## Mg4InGaAs2N8 (space group Pm), on the lattice of Mg4InGaSb2N8
r2SCAN results
remark: without LO-TO splitting
ω_max(Γ): 717 cm⁻¹

## stannite-type Cu2CoSiS4
PBEsol results
remark: not the ground state
V/N: 16.9 A^3/atom
experiment: volume = 17.87 Å³/atom (diffraction)